{"formula": "Mg2CdZn2S5", "sg": "I-4m2", "case": "neutral Cd-site vacancy, Cd-rich", "xc": "DFT-r2SCAN", "formation energy E_f [eV]": 4.62}
{"formula": "TbSb3S6", "sg": "P21/m", "xc": "r²SCAN+rVV10", "remark": "4f moments left out", "net spin moment [μB per atom]": 0.00}
{"formula": "In2Se5", "sg": "C2/m", "case": "Zn on In's site", "xc": "the study of a defect (r²SCAN+rVV10, against HSE06's band edges, with one trapped carrier's self-interaction removed)", "defect formation energy E_f (EF at midgap, most favorable chemical potentials) [eV]": -0.12}
{"formula": "WAl31Bi16P16", "sg": "C2", "xc": "r²SCANh", "formation energy [eV atom⁻¹]": -0.28}
{"formula": "A15 Mo3Si", "sg": "Pm-3n", "case": "(100) surface", "xc": "DFT-r2SCAN", "specific surface energy [J m⁻²]": 2.78}
{"formula": "LuPt2Si2", "sg": "I4/mmm", "experimental value": "volume = 16.67 Å³/atom (diffraction)", "xc": "DFT-r2SCAN", "V/N [A^3/atom]": 16.7}
{"formula": "K8Ag8Bi7AlCl40", "sg": "P-1", "xc": "HSEsol", "net spin moment [μB per atom]": 0.00}
{"formula": "(12-30)-oriented NaMo3Te3 surface", "sg": "P63/m", "xc": "r²SCAN+rVV10", "remark": "perhaps lowered by a distortion", "specific surface energy [J m⁻²]": 0.33}
{"formula": "Co3Ni5", "sg": "Cmmm", "xc": "DFT-r2SCAN", "V/N [A^3/atom]": 10.6}
{"formula": "Al4SnC4", "sg": "P63mc", "xc": "DFT-r2SCAN", "bulk modulus B [GPa]": 163}
{"formula": "CaPtGa4", "sg": "Cmcm", "xc": "r²SCAN+rVV10", "V/N [A^3/atom]": 18.2}
{"formula": "NaGaO2", "sg": "Pna21", "case": "start: r²SCAN", "xc": "GW (G0W0 from r²SCAN)", "calculated bandgap energy [eV]": 5.79}
{"formula": "Mg3PdCu", "sg": "Cmcm", "xc": "DFT-r2SCAN", "bulk modulus B [GPa]": 68}
{"formula": "GeO2 (germanium(IV) oxide)", "sg": "P-31m", "experimental value": "GeO2 (rutile, P42/mnm): band gap = 4.68 eV, band gap = 4.68 eV (10 K, optical absorption)", "xc": "DFT-HSE06", "calculated direct band gap [eV]": 3.13, "calculated band gap with SOC [eV]": 3.13}
{"formula": "Sc2Hf3N4", "sg": "P-3m1", "xc": "DFT-r2SCAN", "equilibrium crystal shape (ECS) elongation": 1.09, "ECS flatness": 1, "percentage of total facet area from the dominant form in the equilibrium morphology [%]": 98, "weighted surface energy of the Wulff shape [J m⁻²]": 1.60, "ΔEf (5 nm particle) [eV atom⁻¹]": -1.698, "Wulff shape sphericity Ψ": 0.81}
{"formula": "bixbyite diindium trioxide", "sg": "Ia-3", "experimental value": "optical gap = 3.7 eV, band gap = 2.7 eV (cubic bixbyite, single crystal, photoemission)", "xc": "QSGW with the vertex", "Eg (QSGW with vertex corrections) [eV]": 3.89, "smallest direct gap in vertex-corrected quasiparticle self-consistent GW [eV]": 3.89}
{"formula": "MgCdZn2Se4", "sg": "I-4", "xc": "r²SCAN+rVV10", "calculated direct band gap [eV]": 1.95}
{"formula": "Nb3Ni2", "sg": "I4/mmm", "xc": "r²SCAN+rVV10", "mass density [g/cc]": 8.79, "formation energy with respect to competing phases [meV/atom]": 109, "atomisation energy per atom [eV atom⁻¹]": 6.11, "density of states at the Fermi energy [per eV per atom]": 0.85}
{"formula": "Zn12ZrSi5O24", "sg": "P1", "xc": "r²SCANh", "V/N [A^3/atom]": 12.7}
{"formula": "(0001)-oriented shandite-type Co3Sn2S2 surface", "xc": "RPBE", "RPBE ΔE_ads(*O) [eV]": 0.974}
{"formula": "Cs16PbHg7I8Br24", "sg": "Cm", "xc": "HSEsol", "calculated direct band gap [eV]": 3.15, "calculated band gap with SOC [eV]": 3.00, "mass density [g/cc]": 4.60, "formation energy with respect to competing phases [meV/atom]": 14}
{"formula": "wurtzite GaN", "sg": "P63mc", "case": "interstitial Ag", "xc": "a hydrogen-like model (on r²SCAN's band mass)", "remark": "a hydrogen-like estimate", "donor ionisation energy (EC − ED) [eV]": 0.03}
{"formula": "SrPdGa3", "sg": "Cmcm", "xc": "r²SCAN+rVV10", "equilibrium crystal shape (ECS) elongation": 1.01, "ECS flatness": 1.028, "percentage of total facet area from the dominant form in the equilibrium morphology [%]": 31, "weighted surface energy of the Wulff shape [J m⁻²]": 1.16, "ΔEf (5 nm particle) [eV atom⁻¹]": -0.483, "Wulff shape sphericity Ψ": 0.95}
{"formula": "(02-21)-oriented HfNi6Si4 surface", "sg": "R-3m", "xc": "DFT-r2SCAN", "remark": "on (02−21), with the saddle 0.67 eV below the gas", "r²SCAN barrier height Eb for dissociative chemisorption of gaseous NH3 [eV]": 0.00}